Task: estimate the PET-OMAD-S (machine-learned potential) result for β-molybdenum monoboride (space group Cmcm).
Answer: mean atomic volume 10 Å3/atom
Experiment gives MoB (I41/amd) a volume of 10.23 Å³/atom (diffraction).

Q: What does WC give for Cu2NiSnS4 (copper nickel tin sulfide) (space group Fmm2)?
A: The mean atomic volume is 19 Å3/atom.

Q: What does PBE give for TaNbV2O10 (space group Amm2) (+1% (001) biaxial strain)?
A: The mean atomic volume is 16 Å3/atom.

Task: estimate the MACE-MPA-0 (machine-learned potential) result for MgZnSSe (space group P3m1) (+1% biaxial strain in the (0001) plane).
Answer: mean atomic volume 24 Å3/atom

Task: estimate the PBEsol+D3 result for CdS (cadmium sulphide) (space group P6_3/mmc) (+2% (11-20) biaxial strain).
Answer: mean atomic volume 20 Å3/atom
In the lab, unstrained CdS (F-43m) shows a volume of 24.81 Å³/atom (diffraction).

Task: estimate the MACE-MPA-0 (machine-learned potential) result for ZrNbO4 (space group P21).
Answer: mean atomic volume 12 Å3/atom

Task: estimate the rev-vdW-DF2 result for AsSI (space group Pnma) (+1% biaxial strain in the (001) plane).
Answer: mean atomic volume 27 Å3/atom

Q: What does PET-OMAD-S+D3(BJ) (machine-learned potential) give for WMoS2Te2 (space group P-6m2) (-0.5% uniaxial strain along [0001])?
A: The mean atomic volume is 19 Å3/atom.

Task: estimate the r2SCAN result for SnSiO4 (space group Pmmm) (5 GPa).
Answer: mean atomic volume 10 Å3/atom

Task: estimate the MACE-MPA-0 (machine-learned potential) result for Pd2HgMgO4 (space group C2/m).
Answer: mean atomic volume 14 Å3/atom

Q: What does PBE give for CuBiS2 (space group P3m1) (6 GPa)?
A: The mean atomic volume is 22 Å3/atom.
Experimentally, CuBiS2 (Pnma) at ambient pressure has a volume of 21.81 Å³/atom (diffraction).

Q: What does PET-OMat-S (machine-learned potential) give for HfZrN2 (space group P-3m1) (P-3m1 chemical order, 38% hetero-pairs)?
A: The mean atomic volume is 12 Å3/atom.

Q: What does PBE give for B3 magnesium oxide?
A: The mean atomic volume is 12 Å3/atom.
Experiment gives MgO (Fm-3m) a volume of 9.31 Å³/atom (296 K, diffraction).

Task: estimate the rSCAN result for CoSi (cobalt monosilicide) (space group Fm-3m).
Answer: mean atomic volume 12 Å3/atom

Task: estimate the PBEsol result for GeSi5C5Sn (space group R3) (-1% biaxial strain in the (0001) plane).
Answer: mean atomic volume 13 Å3/atom

Task: estimate the EAM (force field) result for TiTa (space group Cmmm) (+3% uniaxial strain along [100]).
Answer: mean atomic volume 18 Å3/atom